DFT results

ZnTe (R3m) | Stillinger-Weber (force field) | volume per atom: 28.4 Å³ per atom [measured: ZnTe (F-43m): volume 28.22 Å³/atom (diffraction)]
ordered HfS1.5Te0.5 (Pm, No. 6) | BEEF-vdW | volume per atom: 26.7 Å³ per atom
hexagonal cadmium(II) telluride, under biaxial strain of +0.75% in the (11-20) plane | MS1 | volume per atom: 35.4 Å³ per atom [measured: unstrained CdTe (F-43m): volume 34.01 Å³/atom (diffraction)]
CaCuF6 (R-3, No. 148) | r2SCAN+D3(BJ)-ATM | volume per atom: 12.7 Å³ per atom